We ran r2SCAN meta-GGA on Sr in Im-3m and found that its density of electronic states g(E) within roughly 0.2 eV on either side of the Fermi level is 1.556 states/eV per atom, its Fermi velocity averaged over the Fermi surface is 2.860 10⁵ m/s, its Voigt–Reuss–Hill shear modulus is 3.18 GPa, its Young's modulus (Voigt–Reuss–Hill average) is 8.63 GPa, its E − E_fcc is 11.89 meV/atom and its Poisson's ratio (Hill) is 0.358. In experiments on Sr (Fm-3m), the shear modulus is 6.03 GPa and the Young's modulus is 15.7 GPa. In experiments on Sr (fcc, Fm-3m), the Poisson's ratio is 0.28 (polycrystal, derived from measured elastic moduli).
We ran GLLB-SC on Ba1 F6 Zn2 in P-3m1, #164 and found that its CBM effective mass is 0.85 mₑ.
We ran DFT (PBEsol) on Ga2 In2 P1 Sb3 in Amm2, #38 (+2.4% equibiaxial strain in (001)) and found that its theoretical energy band gap is 0.00 eV.
We ran RPBE on Al2 Cu1 Rh1 in P4/mmm, #123 (remark: doubtful: it includes the strain energy of another functional's geometry) and found that its E_f is -0.61 eV atom⁻¹.
We ran DFT (PBE) on cubic CsI and found that its incompressibility is 10 GPa. Experimentally, CsI (Pm-3m) has a bulk modulus of 12.9 GPa (CsCl structure, 298 K, from single-crystal elastic constants).
When Ag1 Se1 Te2 in I4/mmm, #139 ([001] axis strained uniaxially by -4.5%) is calculated with SCAN, the volume is 24.9 Å³ per atom.
When HfZr3O8 in I-42m (+0.5% uniaxial strain along [001]) is calculated with DFT (PBE) (remark: doubtful), the hole conductivity effective mass (directional harmonic mean) is 1.299 mₑ.
We ran PET-MAD-S 1.6 (machine-learned potential) on an atomically thin sheet of Fe1 Se4 Ta1 and found that its lowest zone-centre optic mode frequency (negative when imaginary) is 63.71 cm^-1.
We ran r2SCAN meta-GGA on Li2 O6 Sb1 Ta1 in R-3, #148 and found that its theoretical smallest valence-to-conduction band gap at the same k-point is 3.755 eV.
When ordered In0.5Ga0.5N in R3m, #160 is calculated with HSE06 hybrid DFT, the theoretical energy band gap is 1.11 eV. In the lab, In0.5Ga0.5N (alloy, wurtzite, P63mc) shows a band gap of 1.75 eV (film, 295 K, optical absorption).
We ran SevenNet-l3i5 (machine-learned potential) on O7 Sc1 Ti2 Y1 in C2, #5 and found that its volume is 14.2 Å³ per atom.
We ran DFT (PBE) on Ag1 Ga1 Li1 Pt1 in F-43m, #216 and found that its density of electronic states g(E) within roughly 0.2 eV on either side of the Fermi level is 0.335 states/eV per atom and its Fermi velocity averaged over the Fermi surface is 9.666 10⁵ m/s.
We ran HSE06@PBE on Bi1 Br9 Cs3 Sb1 in P3m1, #156 and found that its theoretical smallest valence-to-conduction band gap at the same k-point is 2.967 eV.
We ran r2SCAN meta-GGA on a sheet of W2S3Se (remark: doubtful) and found that its EA is 3.45 eV.
When O8 Si1 Sn1 Zn4 in I-4, #82 (lattice fixed to that of Zn4GeSiO8) is calculated with SevenNet-0 (machine-learned potential), the second-order elastic constant C44 is 33.92 GPa and the Poisson's ratio (Hill) is 0.398.
When h-YFeO3 in P6_3/mmc, #194 (nonmagnetic calculation) is calculated with TPSS (remark: doubtful: it includes the strain energy of another functional's geometry), the energy difference E − E(FM start) is 1206 meV per Fe atom.
We ran SevenNet-l3i5 (machine-learned potential) on Ca2 O6 Ti1 V1 in P4/mmm, #123 and found that its second-order elastic constant C44 is 77.75 GPa, its Poisson's ratio (Hill) is 0.319, its aggregate compressional wave velocity VP is 8.221 km s⁻¹, its polycrystalline transverse sound velocity is 4.240 km s⁻¹ and its θD from elastic constants is 624.7 K.
We ran HSE06@PBE on Ba1 Hg2 S7 Si2 in Pc, #7 (lattice fixed to that of BaHg2Si2Se7) and found that its theoretical smallest valence-to-conduction band gap at the same k-point is 2.827 eV.
We ran rev-vdW-DF2 on an atomically thin sheet of Pb1 Te3 Ti1 and found that its density of electronic states g(E) within roughly 0.2 eV on either side of the Fermi level is 0.549 states/eV per atom.
When ordered W0.5Mo0.5O2 in Cm, #8 (external pressure of 4 GPa) is calculated with PBE+D3(BJ), the hole conductivity effective mass (directional harmonic mean) is 0.417 mₑ.
When Bi2 Tl1 in P6/mmm, #191 is calculated with DFT (PBE), the product of resistivity and electron mean free path, averaged over directions is 10.98 10⁻¹⁶ Ω m², the in-plane ρ0 × λ (⊥ c) is 12.75 10⁻¹⁶ Ω m², the ρλ product along [001] is 8.594 10⁻¹⁶ Ω m², the Poisson's ratio (Hill) is 0.355, the aggregate compressional wave velocity VP is 2.332 km s⁻¹ and the polycrystalline transverse sound velocity is 1.107 km s⁻¹.
When Al2 N1 P1 in P3m1, #156 (+1% equibiaxial strain in (0001)) is calculated with DFT (PBEsol), the lowest zone-centre optic mode frequency (negative when imaginary) is 143.9 cm^-1.
When WMo3S6Se2 in Pm (+0.5% uniaxial strain along [010]) is calculated with PBE+D3(BJ), the hole conductivity effective mass (directional harmonic mean) is 0.741 mₑ, the strain energy per atom is 0.246 meV/atom and the axial stress under uniaxial loading (tensile positive) is 1.032 GPa.
When Sn4S3Se in Imm2 (-3% uniaxial strain along [100], other dimensions held) is calculated with DFT-LDA, the strain energy per atom is 7.108 meV/atom and the axial stress under uniaxial loading (tensile positive) is -3.277 GPa.
When ZrSi3C4 in P3m1 is calculated with MACE-MPA-0 (machine-learned potential), the E_f is -0.10 eV atom⁻¹.
When SnGeSeTe in R3m (+1.12% shear strain between [0001] and [1-100]) is calculated with DFT (PBE), the CBM effective mass is 0.25 mₑ.
We ran DFT (PBE) on KMnP in P4/nmm (-1.5% biaxial strain in the (001) plane) (remark: not the ground state) and found that its magnetic moment is 0.55 μB/atom.
We ran DFT (PBEsol) on Li3 Mg1 in P6_3/mmc, #194 (remark: doubtful) and found that its N(EF) is 0.395 states/eV per atom.
When W4S5Se3 in P3m1 (-3% biaxial strain in the (0001) plane) is calculated with GFN1-xTB (tight binding), the theoretical energy band gap is 0.79 eV.
When NaCl-type KBr is calculated with WC, the theoretical energy band gap is 4.37 eV. Measurements on it find a band gap of 7.4 eV.
We ran Tersoff (force field) on GeSi2 in C2/m (+1.2% uniaxial strain along [100]) and found that its strain energy per atom is 1.483 meV/atom and its axial stress under uniaxial loading (tensile positive) is 1.908 GPa.
We ran DFT (PBE) on Ge2 Ni3 Ru1 Si2 in Pm, #6 and found that its volume is 13.5 Å³ per atom.